DFT (r2SCAN) gives γ′-vanadium pentoxide an atomic volume of 13.8 A^3/atom. In the lab, V2O5 (Pmmn) shows a volume of 12.91 Å³/atom (diffraction).
DFT (r2SCAN) gives the monoclinic AgF4Li(110) surface [C2/m] a surface energy per unit area of 0.33 J m-2.